Computed values

Calculations on Chevrel phase MgMo$_6$S$_8$ with r2SCAN meta-GGA yield a volume of 18.2 Å³ per atom.
Experimentally, Li2AlBO4 (P21/c) has a volume of 10.18 Å³/atom (293 K, diffraction). With r2SCAN+U, we obtain for Li2AlBO4 (I-4) a volume of 8.6 Å³ per atom.
With r2SCAN+rVV10, we obtain for NHCl (P2, no. 3) a volume of 15.8 Å³ per atom.
Calculations on LaTaO$_3$(TeO$_3$) (C2/m, no. 12) (treated as non-magnetic) with DFT (PBE) yield a volume of 14.0 Å³ per atom.
Calculations on ZrNi12B6 (R-3m) with DFT (PBE) yield a volume of 9.9 Å³ per atom.
Calculations on LiCa$_2$Zn (Amm2, no. 38) with r2SCAN meta-GGA yield a volume of 28.5 Å³ per atom.
Calculations on Co$_5$B$_2$P (I4/mcm, no. 140) with DFT (PBEsol) yield a volume of 8.8 Å³ per atom.
Calculations on KLaMg7As6 (P312) with r2SCAN meta-GGA yield a volume of 23.9 Å³ per atom.
With r2SCAN meta-GGA, we obtain for Sr$_2$PCl (R$\bar{3}$m, no. 166) a volume of 30.1 Å³ per atom.
With r2SCAN meta-GGA, we obtain for IrS$_2$ (Pnma, no. 62) a volume of 17.5 Å³ per atom.
Calculations on CaCoSi (P4/nmm, no. 129) with r2SCAN meta-GGA yield a volume of 19.1 Å³ per atom.
With HSEsol, we obtain for FrKAu$_2$Cl$_6$ (I$\bar{4}$m2, no. 119) a volume of 29.5 Å³ per atom.